Co1 Mo2 Ti3 (space group P4/mmm)
functional: r²SCAN
density of states within about 0.2 eV of the Fermi level: 1.019 states/eV per atom
spin polarisation near the Fermi level: 3.58 %
largest spin moment on one atom: 1.248 μB

LaPd8In2 (space group P-1), (010) surface, 18.5 Å film
functional: HSE
calculated band gap: 0.00 eV

Pb4 S1 Se3 (space group P2_1/m), (100) slab, 8.6-Å-thick slab
functional: GGA-PBEsol
surface energy: 0.35 J/m²

Ge1 Sb2 Zr6 (space group P31m), neutral Sb vacancy (VSb), vs. pure elements, 27 atoms/cell
functional: GGA-PBEsol
formation energy: 4.20 eV

Au1 In4 Rh1 (space group P4/mmm)
functional: SevenNet-0 (machine-learned potential)
bulk modulus: 70 GPa

N3 Ta2 V2 (space group Fmmm)
functional: GGA-PBEsol
volume: 10.6 Å³ per atom

Al4 Pt2 Ti1 (space group R-3m), (10-11) slab, 10.9-Å-thick slab
functional: GGA-PBEsol
net magnetic moment: 0.00 μB per atom

Au1 Cu2 In4 (space group C2/m)
functional: PET-MAD-S 1.6 (machine-learned potential)
volume: 20.7 Å³ per atom

Ac1 O6 Sc1 Te1 (space group P312), (11-20) slab, 8.0-Å-thick slab
functional: r²SCAN
electron affinity: 4.09 eV

BaGa5, (10-10) film, about 8 Å thick, with Al for the outermost Ga
functional: GGA-PBEsol
mean distance to the nearest neighbour: 2.769 Å
height between the outermost atoms: 6.390 Å
distance from a replaced site to the nearest atom of the rest of the film: 2.602 Å

Co3 Hg1 Zn2 Zr3 (space group Amm2)
functional: r²SCAN
net magnetic moment: 0.14 μB per atom

Al5 Ru1 (space group I4/mcm), neutral Al vacancy (VAl) (2-fold site), Ru-rich case, periodic cell with 24 atoms
functional: DFT-LDA
remark: doubtful: it includes the strain energy of another functional's geometry
formation energy: 2.00 eV

Ag6 In1 Ni3 Sb1 (space group Cm)
functional: PET-OMat-S (machine-learned potential)
shear modulus (Hill average): 24.13 GPa
Young's modulus (Hill average): 67.12 GPa
highest zone-centre vibration of the computed cell: 182.0 cm⁻¹
Poisson's ratio (Hill average): 0.391
longitudinal speed of sound in a polycrystal: 3.736 km/s
transverse speed of sound in a polycrystal: 1.582 km/s

CoNi4Ag3 (space group Cmmm)
functional: EAM (force field)
remark: doubtful: the cell and its end members may not have kept one structure
energy of mixing from Ni5Ag3 and Co5Ag3 in the Cmmm structure: -0.046 meV/atom

Al2 Se2 Sr1 Te2 (space group Cccm), neutral Sr vacancy (VSr), supercell size: 28 atoms
functional: DFT-LDA
remark: doubtful: the moment doesn't fit the electron count, so bands are partly filled on this k-mesh
net spin moment of the cell: 0.618 μB
largest spin moment on one atom: 0.073 μB

4H-Ag
functional: r²SCAN
lattice constant a: 2.899 Å
lattice constant c: 9.510 Å
experimental value: a = 2.886, c = 10 Å (diffraction)